Simulation summary

When B₄As₃P (P-4m2) (temperature: 300) is calculated with r²SCAN, the κL along the highest-κ direction at 300 K (r2SCAN, BTE) is 474.57 W/(m K), the isotopically pure average lattice thermal conductivity at 300 K (r2SCAN, BTE) is 435.02 W/(m K), the four-phonon contribution to the total scattering rate of heat-carrying phonons at 300 K (BTE, r2SCAN) is 8.0 %, the phonon MFP at 50% of cumulative κL at 300 K from the Boltzmann transport equation with r2SCAN is 611.0 nm, the lattice thermal conductivity along the a axis at 300 K from the Boltzmann transport equation with r2SCAN is 474.57 W/(m K) and the b-axis lattice thermal conductivity at 300 K from the Boltzmann transport equation with r2SCAN is 474.57 W/(m K).
When D019 Fe₃Sn (P6₃/mmc) is calculated with r²SCAN, the modulus of rigidity is 51 GPa and the modulus of elasticity is 134 GPa.
We ran Boltzmann equation in PET-MAD, on a structure that the potential relaxed and DFT didn't on AuIn₅S₈ (F-43m) (temperature: 300) and found that its MLIP-BTE average phonon linewidth normalized by frequency at 300 K is 9.67 %.
When VW₂O₆ (P4₂/mnm) is calculated with r²SCAN, the volume per atom is 11 Å³/atom.
When Ir₂Pd₄Ge (P4/mmm) is calculated with r²SCAN, the E_f is 0.0 eV per atom.
When Mg₇Co₄CuH₂₄ (R3m) is calculated with r²SCAN, the E_f is -0.2 eV per atom.
We ran the Boltzmann equation for a metal (on r2SCAN's electron-phonon coupling, with PBEsol's spin-orbit correction) on Ti4RuOs3 (R-3m) and found that its conduction-electron mean free path at 300 K calculated with r2SCAN plus any correction for spin-orbit interaction is 46.9 nm, its resistivity due to phonon scattering at 300 K, calculated with the r2SCAN functional and any correction for spin-orbit interaction is 6.30 μΩ-cm, its line resistivity at 8 nm linewidth and 300 K (square cross-section, r2SCAN with any spin-orbit coupling correction) is 35.6 μΩ-cm, its Drude transport lifetime τtr at T = 300 K is 62.5 fs, its r2SCAN electrical resistivity anisotropy ratio (max/min, including any SOC correction) is 1.00 and its lowest principal value of ρe-ph at 300 K from r2SCAN with any correction for spin-orbit interaction is 6.28 μΩ-cm.
We ran r²SCAN on ordered Mg₀.₅Zn₀.₅O (P3m1) and found that its D_calc is 4.28 g/cm³, its ΔE vs. competing phases is 53 meV atom⁻¹ and its E_coh is 4.47 eV per atom.
We ran r²SCAN on ZnSb₂ (Pbca) and found that its lattice thermal conductivity along the a axis at 300 K from the Boltzmann transport equation with r2SCAN is 5.02 W/(m K), its b-axis lattice thermal conductivity at 300 K from the Boltzmann transport equation with r2SCAN is 5.92 W/(m K), its c-axis κ_lat at 300 K from first-principles Boltzmann transport (r²SCAN) is 8.39 W/(m K), its phonon MFP at 50% of cumulative κL at 300 K from the Boltzmann transport equation with r2SCAN is 156.1 nm, its isotopically pure average lattice thermal conductivity at 300 K (r2SCAN, BTE) is 6.59 W/(m K) and its four-phonon contribution to the total scattering rate of heat-carrying phonons at 300 K (BTE, r2SCAN) is 10.3 %.
When BaMo₃N₆ (P-62m) is calculated with r²SCAN, the volume per atom is 15 Å³/atom.
We ran r²SCAN on TaReB (Pmma) and found that its bulk elastic modulus is 330 GPa.
We ran r²SCAN on BaAg₂SnSe₄ (I222) and found that its volume per atom is 29 Å³/atom. In the lab, it shows a volume of 27.81 Å³/atom (298 K, diffraction).
When AgCuMgGeTe₄ (I-4) is calculated with r2SCAN+rVV10, the D_calc is 5.46 g/cm³, the ΔE vs. competing phases is 25 meV atom⁻¹ and the E_coh is 3.20 eV per atom.
When AgIn(SeO4)2 (C2/m) is calculated with perturbation theory (r2SCAN), the ε∞ (AMSET input) is 3.3.
We ran HSE06 on B₁₇O₂₁N₃ (C2) and found that its volume per atom is 18 Å³/atom.
When Hf4ZrAl3C7 (P3m1) is calculated with r²SCAN, the D_calc is 8.84 g/cm³ and the ΔE vs. competing phases is 21 meV atom⁻¹.